First-principles data

crystal  space group  system  experimental value  theory  remark  highest optical phonon frequency at Γ [cm^-1]
PdSe₂ (palladium diselenide)  P2₁/c  +1% biaxial strain in the (001) plane  unstrained PdSe2 (orthorhombic puckered pentagonal layered, Pbca): highest zone-centre phonon = 271.5 cm⁻¹ (300 K, Raman)  optB88-vdW  without LO-TO splitting  231